{"formula": "CaNbSbO6", "sg": "Cm, #8", "xc": "r2SCAN", "calculated Eg [eV]": 3.53}
{"formula": "MgCdHgS3", "sg": "P3m1, #156", "xc": "PET-OMat-S (machine-learned potential)", "G_VRH [GPa]": 17.13, "VRH Young's modulus [GPa]": 46.37, "c11 [GPa]": 81.52, "c12 [GPa]": 41.21, "c13 [GPa]": 36.15, "c33 [GPa]": 84.58}
{"formula": "SrPb4", "sg": "I4/mmm, #139", "xc": "PET-MAD-S 1.6 (machine-learned potential)", "lowest Γ-point phonon frequency excluding acoustic modes (imaginary reported as negative) [1/cm]": 23.94}
{"formula": "RbKZn2As2", "sg": "P-3m1, #164", "xc": "revTPSS", "volume [A^3/atom]": 26.8}
{"formula": "K5AuBr4", "sg": "C2/m", "xc": "PBEsol", "directional harmonic mean hole mass ⟨1/mh*⟩⁻¹ [m₀]": 2.750, "G_VRH [GPa]": 7.54, "VRH Young's modulus [GPa]": 19.33, "Poisson's ratio (Voigt–Reuss–Hill average)": 0.281, "longitudinal acoustic velocity (polycrystalline average) [km s⁻¹]": 2.724}
{"formula": "AgInGeS4", "sg": "I-4, #82", "xc": "PBEsol+D3", "formation enthalpy [eV per atom]": -0.50}
{"formula": "L12 TiPt3", "case": "at 8 GPa", "xc": "PET-OMat-S (machine-learned potential)", "volume [A^3/atom]": 14.9, "experimental value": "TiPt3 (Pm-3m) at ambient pressure: volume 14.80 Å³/atom (diffraction)"}
{"formula": "In3GaAlP5", "sg": "Cm", "xc": "LDA", "volume [A^3/atom]": 22.7}
{"formula": "Al2BP2As", "sg": "P3m1, #156", "case": "(10-10) biaxial strain, ε = -0.5%", "xc": "rMS-RPBEl", "elastic strain energy [meV per atom]": 0.638, "average in-plane normal stress (+ tensile, − compressive) [GPa]": -1.070}
{"formula": "Sr8N4Se", "sg": "F-43m, #216", "xc": "r2SCAN", "directional harmonic mean hole mass ⟨1/mh*⟩⁻¹ [m₀]": 0.845}
{"formula": "Co7Ga", "sg": "Fm-3m", "xc": "HSE12", "remark": "doubtful: the cell isn't fully relaxed", "lowest Γ-point phonon frequency excluding acoustic modes (imaginary reported as negative) [1/cm]": 98.15}
{"formula": "Ag2SiS3", "sg": "C2/c, #15", "xc": "PBEsol", "electron band mass [m₀]": 0.19}